Simulation summary

With r2SCAN meta-GGA, we obtain for cubic Rh2Tl2O7 in Fd-3m a largest site-resolved magnetic moment of 0.50 μ_B, a magnetization of 0.18 T, a modulus of the electron spin polarization P(EF) of 100 % and a ferromagnetic stabilization energy relative to the lowest competing magnetic order of 32 meV per magnetic atom.

With r2SCAN+rVV10, we obtain for MnN in F-43m a largest site-resolved magnetic moment of 2.80 μ_B, a magnetization of 0.00 T, a modulus of the electron spin polarization P(EF) of 0.00 % and a ferromagnetic stabilization energy relative to the lowest competing magnetic order of -150.5 meV per magnetic atom. Experiment gives MnN (θ, tetragonally distorted rocksalt, I4/mmm) an ordered moment of 3.3 μB (for Mn, 298 K, neutron powder diffraction).

Calculations on MnNi12Ge2Si10 in Pmmm with r2SCAN meta-GGA yield a largest site-resolved magnetic moment of 3.55 μ_B, a magnetization of 0.00 T, a modulus of the electron spin polarization P(EF) of 0.00 % and a ferromagnetic stabilization energy relative to the lowest competing magnetic order of -39 meV per magnetic atom.

Calculations on orthorhombic MnTaSi in Pnma with r2SCAN meta-GGA yield a largest site-resolved magnetic moment of 2.25 μ_B, a magnetization of 0.58 T, a modulus of the electron spin polarization P(EF) of 31 % and a ferromagnetic stabilization energy relative to the lowest competing magnetic order of 41 meV per magnetic atom.

Calculations on monoclinic FeMnYO4 in C2/m with r2SCAN meta-GGA yield a largest site-resolved magnetic moment of 3.75 μ_B, a magnetization of 0.00 T and a ferromagnetic stabilization energy relative to the lowest competing magnetic order of -198.6 meV per magnetic atom.

Calculations on orthorhombic Ta2CrScO8 in Imm2 with HSE06 hybrid DFT yield a largest site-resolved magnetic moment of 2.48 μ_B, a magnetization of 0.00 T and a ferromagnetic stabilization energy relative to the lowest competing magnetic order of -1 meV per magnetic atom.

With r2SCAN meta-GGA, we obtain for Sr19O18(O2)2 in P4/mmm (remark: the magnetic order is undecided) a largest site-resolved magnetic moment of 0.27 μ_B, a magnetization of 0.03 T, a modulus of the electron spin polarization P(EF) of 100 % and a ferromagnetic stabilization energy relative to the lowest competing magnetic order of 0.0 meV per magnetic atom.

With r2SCAN meta-GGA, we obtain for TiCo6Al in Fm-3m a largest site-resolved magnetic moment of 1.48 μ_B, a magnetization of 0.92 T and a modulus of the electron spin polarization P(EF) of 66 %.

Calculations on orthorhombic CeCa2LiSeS3 in Cmcm with r2SCAN meta-GGA (remark: the magnetic order is undecided) yield a largest site-resolved magnetic moment of 0.99 μ_B and a magnetization of 0.00 T.

With r2SCAN meta-GGA, we obtain for monoclinic ZnMn16Ca7As16 in Cm a largest site-resolved magnetic moment of 4.09 μ_B, a magnetization of 0.00 T and a ferromagnetic stabilization energy relative to the lowest competing magnetic order of -320 meV per magnetic atom.

With r2SCAN meta-GGA, we obtain for MnSn3 in P-1 (remark: the magnetic order is undecided) a largest site-resolved magnetic moment of 3.76 μ_B, a magnetization of 0.00 T, a modulus of the electron spin polarization P(EF) of 0.00 % and a ferromagnetic stabilization energy relative to the lowest competing magnetic order of -2 meV per magnetic atom.

Calculations on Cs2Co3Sb3 in P63/mcm with r2SCAN+rVV10 yield a largest site-resolved magnetic moment of 1.72 μ_B, a magnetization of 0.00 T, a modulus of the electron spin polarization P(EF) of 0.00 % and a ferromagnetic stabilization energy relative to the lowest competing magnetic order of -141 meV per magnetic atom.

Calculations on Mn3WO6 in R-3 with r2SCAN meta-GGA yield a largest site-resolved magnetic moment of 4.04 μ_B, a magnetization of 0.00 T and a ferromagnetic stabilization energy relative to the lowest competing magnetic order of -33 meV per magnetic atom. As measured, Mn3WO6 (Ni3TeO6-type, R3) has an ordered moment of 4.4 μB (for Mn, 5 K, neutron powder diffraction).

With r2SCAN meta-GGA, we obtain for orthorhombic Cu4BiAg2O8 in Cmmm a largest site-resolved magnetic moment of 0.48 μ_B, a magnetization of 0.00 T, a modulus of the electron spin polarization P(EF) of 0.00 % and a ferromagnetic stabilization energy relative to the lowest competing magnetic order of -7 meV per magnetic atom.

With r2SCAN meta-GGA, we obtain for tetragonal Ga2CoMg in I4/mmm a largest site-resolved magnetic moment of 1.23 μ_B, a magnetization of 0.00 T, a modulus of the electron spin polarization P(EF) of 0.00 % and a ferromagnetic stabilization energy relative to the lowest competing magnetic order of -30.7 meV per magnetic atom.

Calculations on tetragonal Al5Rh3NiO in P-4m2 with DFT (PBEsol) (remark: the magnetic order is undecided) yield a largest site-resolved magnetic moment of 0.08 μ_B, a magnetization of 0.00 T and a modulus of the electron spin polarization P(EF) of 12 %.

Calculations on Ca2Ni7 in R-3m with r2SCAN meta-GGA (remark: the magnetic order is undecided) yield a largest site-resolved magnetic moment of 0.61 μ_B, a magnetization of 0.28 T, a modulus of the electron spin polarization P(EF) of 56 % and a ferromagnetic stabilization energy relative to the lowest competing magnetic order of 4 meV per magnetic atom.

With r2SCAN meta-GGA, we obtain for orthorhombic Ru3RhTl4O14 in Pmna (remark: the magnetic order is undecided) a largest site-resolved magnetic moment of 1.23 μ_B, a magnetization of 0.00 T, a modulus of the electron spin polarization P(EF) of 0.00 % and a ferromagnetic stabilization energy relative to the lowest competing magnetic order of -10 meV per magnetic atom.

With r2SCAN+U, we obtain for triclinic V3Ca5O13 in P-1 a largest site-resolved magnetic moment of 0.87 μ_B, a magnetization of 0.00 T and a ferromagnetic stabilization energy relative to the lowest competing magnetic order of -5.7 meV per magnetic atom.

With r2SCAN meta-GGA, we obtain for hexagonal CoScSi in P-62m (remark: the magnetic order is undecided) a largest site-resolved magnetic moment of 1.36 μ_B, a magnetization of 0.09 T, a modulus of the electron spin polarization P(EF) of 26 % and a ferromagnetic stabilization energy relative to the lowest competing magnetic order of -20 meV per magnetic atom.

With r2SCAN meta-GGA, we obtain for tetragonal PaSiSe in I4/mmm (remark: the magnetic order is undecided) a largest site-resolved magnetic moment of 0.13 μ_B, a magnetization of 0.03 T, a modulus of the electron spin polarization P(EF) of 19 % and a ferromagnetic stabilization energy relative to the lowest competing magnetic order of 1 meV per magnetic atom.

With r2SCAN meta-GGA, we obtain for orthorhombic FeYB2 in Pnma a largest site-resolved magnetic moment of 2.03 μ_B, a magnetization of 0.00 T, a modulus of the electron spin polarization P(EF) of 0.00 % and a ferromagnetic stabilization energy relative to the lowest competing magnetic order of -34 meV per magnetic atom.

Calculations on monoclinic Fe3MnGeAs3 in Pm with r2SCAN meta-GGA yield a largest site-resolved magnetic moment of 3.13 μ_B, a magnetization of 0.00 T, a modulus of the electron spin polarization P(EF) of 0.00 % and a ferromagnetic stabilization energy relative to the lowest competing magnetic order of -40 meV per magnetic atom.

Calculations on tetragonal Sn2MnO6 in P42/mnm with r2SCAN+U yield a largest site-resolved magnetic moment of 2.67 μ_B, a magnetization of 0.35 T and a ferromagnetic stabilization energy relative to the lowest competing magnetic order of 4 meV per magnetic atom.